DFT results

Crystal & Symmetry & Case & Theory & Volume [Å³ per atom] & lab value \\
\hline
ringwoodite (Mg2SiO4) & - & ε_[111] = -3%, uniaxial & PET-MAD-S 1.6 (machine-learned potential) & 9.2 & unstrained Mg2SiO4 (Fd-3m): volume = 9.36 Å³/atom (diffraction) \\
trigonal BiZnCsF6 & P312 & under biaxial strain of -1.5% in the (10-10) plane & r²SCAN & 20.7 & - \\